Computed values

At the SevenNet-0 (machine-learned potential) level, Ba3OSe2 (space group P-3m1) shows a volume of 31.5 Å³/atom.
At the DFT (LDA) level, rhombohedral In3Te4 (space group #166) (+1.5% strain applied along the [1-100] axis) shows a volume of 29.6 Å³/atom.
According to DFT-r2SCAN, orthorhombic Fe5Co (space group #65) has a volume of 11.5 Å³/atom.
At the DFT-HSE06 level, tetragonal Y2PdAg (space group #123) ((110) in-plane biaxial strain of +2%) shows a volume of 23.4 Å³/atom.
At the DFT-r2SCAN level, Li3VTe4 (space group P-43m) shows a volume of 35.6 Å³/atom.
At the PET-OMat-S (machine-learned potential) level, rhombohedral Ba2FeLi (space group #160) (remark: not the ground state) shows a volume of 39.0 Å³/atom.
At the DFT-HSE06 level, MgAgCu2 (space group I4/mmm) shows a volume of 15.0 Å³/atom.
According to DFT-r2SCAN, tetragonal Mg3SnS4 (space group #123) has a volume of 19.7 Å³/atom.
In experiments on NiAl (Pm-3m), the volume is 11.96 Å³/atom (diffraction). According to DFT-HSE06, orthorhombic NiAl (space group #59) has a volume of 12.2 Å³/atom.
At the DFT-r2SCAN level, monoclinic Co2Fe3 (space group #12) ((001) in-plane biaxial strain of +1.2%) shows a volume of 11.6 Å³/atom.
At the rigid-ion Morse (force field) level, tetragonal Mg4ZnO5 (space group #139) shows a volume of 9.4 Å³/atom.
According to DFT-r2SCAN, Pd7Zn (space group Fm-3m) has a volume of 14.7 Å³/atom.
According to DFT-r2SCAN, orthorhombic K3NaCl4 (space group #65) has a volume of 28.9 Å³/atom.
According to vdW-DF2, orthorhombic PtAsO2F6 (space group #65) has a volume of 14.1 Å³/atom.
According to HISS, orthorhombic TiWPtAl3 (space group #38) (-3% strain applied along the [010] axis) has a volume of 14.7 Å³/atom.
At the PET-MAD-S 1.6 (machine-learned potential) level, In2AlGaTeSe3 (space group Cm) shows a volume of 28.9 Å³/atom.